Simulation summary

1. SrHfO3 [Pnma], at 300 K: DFT (r2SCAN) lattice thermal conductivity (a) 4.6 W/(m K), lattice thermal conductivity (b) 4.5 W/(m K), lattice thermal conductivity (c) 4.4 W/(m K); vs lab value: thermal conductivity = 5.125 W/(m K) (polycrystal, 300 K), thermal conductivity = 4.54 W/(m K) (orthorhombic perovskite, ceramic, 298 K, 91% dense, laser flash)
2. Sc2CF2 [P-3m1], at 300 K: r2SCAN+rVV10 lattice thermal conductivity 10 W/(m K), isotopically pure lattice thermal conductivity 10 W/(m K), lattice thermal conductivity in 100 nm grains 8.3 W/(m K), lattice thermal diffusivity 3.8 mm²/s, isochoric heat capacity 2.73 MJ/(m³ K), heat capacity weighted anharmonic linewidth percent of frequency 2.3
3. AgIn2AsTe2 [No. 119], at 300 K: r2SCAN+rVV10 lattice thermal conductivity (a) 2.4 W/(m K), lattice thermal conductivity (b) 2.4 W/(m K), lattice thermal conductivity (c) 1.3 W/(m K)
4. RbGdS2 [R-3m], at 600 K: r2SCAN+rVV10 lattice thermal conductivity (a) 2.3 W/(m K), lattice thermal conductivity (b) 2.3 W/(m K), lattice thermal conductivity (c) 1.4 W/(m K)
5. Sr3CoON2 [No. 123], at 300 K: DFT (r2SCAN) lattice thermal conductivity (a) 5.3 W/(m K), lattice thermal conductivity (b) 5.3 W/(m K), lattice thermal conductivity (c) 6.1 W/(m K)
6. CsAs4O6I [No. 191], at 600 K: r2SCAN+rVV10 lattice thermal conductivity (a) 3.7 W/(m K), lattice thermal conductivity (b) 3.7 W/(m K), lattice thermal conductivity (c) 0.65 W/(m K)
7. cobalt manganese oxide (CoMn3O8) [No. 166], at 600 K: r2SCAN+U+rVV10 lattice thermal conductivity (a) 62 W/(m K), lattice thermal conductivity (b) 62 W/(m K), lattice thermal conductivity (c) 2.5 W/(m K)
8. ordered AlAs0.5P0.5 [No. 115], at 600 K: DFT (r2SCAN) lattice thermal conductivity (a) 29 W/(m K), lattice thermal conductivity (b) 29 W/(m K), lattice thermal conductivity (c) 23 W/(m K)